Simulation summary

Pt₄S₃Se₃Te₂ (P3m1, #156) | r2SCAN+rVV10 | formation energy per atom -0.41 eV/atom
zincblende boron monoarsenide, under 6 GPa pressure | AFQMC | compression modulus 170 GPa [observed: BAs (cubic, F-43m) at ambient pressure: bulk modulus = 148 GPa]
Cu₂O (dicopper oxide) (Pn3̄m, #224), uniaxial strain ∥ [111]: +2.25% | DFT (r2SCAN) | lowest Γ-point phonon frequency excluding acoustic modes (imaginary reported as negative) 70.85 cm^-1
GaAlIn₄P₂As₄ (Cm, #8), biaxial ε∥ = +0.75%, (001) plane | hybrid DFT (HSE06) (remark: without LO-TO splitting) | highest-frequency Γ mode without LO–TO splitting 354 cm^-1
ordered CuGa₀.₅In₁.₅ (P4̄m2, #115) | hybrid DFT (HSE06) | theoretical band gap Eg 0.00 eV
ZnHgCdMgO₄ (Cm, #8) | mBEEF (remark: doubtful: it includes the strain energy of another functional's geometry) | formation energy per atom -1.46 eV/atom
SnZrBa₂O₆ (Fm3̄m, #225), under 3 GPa pressure | r2SCAN+rVV10 | atomic volume 14.1 Å3/atom
P2Se5 (Fdd2) | DFT (PBEsol) | atomic volume 33.8 Å3/atom [observed: P2Se5 (P21/c): volume = 26.97 Å³/atom (295 K, diffraction)]
BaIn2H2 (P-3m1) | HSEsol | atomic volume 20.3 Å3/atom
SnMoS₂Se₂ (Pm, #6) | rVV10 | electronic density of states near the Fermi level (within about 0.2 eV) 0.334 states/eV per atom | VRH shear modulus G 20.10 GPa | Young's modulus E in the Hill approximation 50.58 GPa | polycrystalline Poisson's ratio ν (Hill average) 0.258
BaRhO6I (P312), +2.25% shear strain between [11-20] and [0001] | HISS+SOC | theoretical lowest direct band-gap energy E_dir 4.452 eV
TiNb2Mn3 (P4/mmm), +1% uniaxial strain along [100] | rVV10+SOC | electronic density of states near the Fermi level (within about 0.2 eV) 0.720 states/eV per atom | max. atomic spin moment ms 0.160 Bohr magnetons | max. abs. orbital moment on a single atom 0.005 Bohr magnetons
SrCa₂I₆ (P6̄2m, #189) | DFT (PBEsol) | atomic volume 34.6 Å3/atom
CaO (calcia), uniaxial strain ∥ [110]: -1.5% | DFT (PBEsol) | total energy per atom referenced to zero strain 1.909 meV/atom | axial stress under uniaxial loading (tensile positive) -2.983 GPa
NiPtCoMn (Pmmm, #47), biaxial ε∥ = -0.75%, (001) plane | MACE-MPA-0 (machine-learned potential) (remark: without LO-TO splitting) | highest-frequency Γ mode without LO–TO splitting 246 cm^-1
Ni₃Ti (Pm3̄m, #221), in the unit cell of TiIr₃ | DFT (r2SCAN) | net magnetization 0.00 Bohr magnetons per atom